Simulation summary

At the DFT-HSE06 level, TbMnSb2 (No. 129) shows a magnetic moment of 1.63 Bohr magnetons per atom.

At the DFT-r2SCAN level, Ba2FeNbO6 (Fm-3m) shows a magnetic moment of 0.50 Bohr magnetons per atom.

At the rVV10 level, W2VSnS8 (No. 44) (-1.5% equibiaxial strain in (010)) shows a magnetic moment of 0.10 Bohr magnetons per atom.

According to DFT-PBEsol, Er2SbSe (R-3m) (on the lattice of Sc2SbSe) has a magnetic moment of 1.27 Bohr magnetons per atom.

According to MS2, Mg2MnSe3 (Imm2) (at 2 GPa) has a magnetic moment of 0.83 Bohr magnetons per atom.

According to DFT-PBEsol, UPSe (No. 129) (+1.6% axial strain in the [001] direction) has a magnetic moment of 0.71 Bohr magnetons per atom. Experiment gives unstrained UPSe (I4/mmm) a saturation moment per atom of 0.3433 μB (5 K, spontaneous moment from easy-axis magnetisation).

According to DFT-PBEsol, TaMnPd6 (No. 123) (at 15 gigapascals) has a magnetic moment of 0.56 Bohr magnetons per atom.

At the vdW-DF-C09 level, PdNi2CoIn2 (Cmmm) (on the lattice of PdNi2AgIn2) shows a magnetic moment of 0.44 Bohr magnetons per atom.

According to TM, VMoS3Se (No. 156) has a magnetic moment of 0.15 Bohr magnetons per atom.

According to PBEsol+SOC, Fe2B (No. 140) has a magnetic moment of 1.09 Bohr magnetons per atom. Experimentally, it has a saturation moment per atom of 1.27 μB (CuAl2 type).

At the DFT (LDA) level, MnNi3Ga2 (P-3m1) (spins 120° spiral) shows a magnetic moment of 0.00 Bohr magnetons per atom.

At the DFT-HSE06 level, TiCr2AlC2 (No. 194) (-1% axial strain in the [0001] direction) shows a magnetic moment of 0.73 Bohr magnetons per atom.

According to PBEsol+SOC, RbMnP (No. 129) has a magnetic moment of 0.54 Bohr magnetons per atom.

According to DFT (LDA), Fe3Co4Ni5 (Pmm2) has a magnetic moment of 1.38 Bohr magnetons per atom.

According to DFT-r2SCAN, Fe2Ni (No. 164) has a magnetic moment of 2.22 Bohr magnetons per atom.

At the DFT-HSE06 level, TaMn2In (No. 123) shows a magnetic moment of 1.38 Bohr magnetons per atom.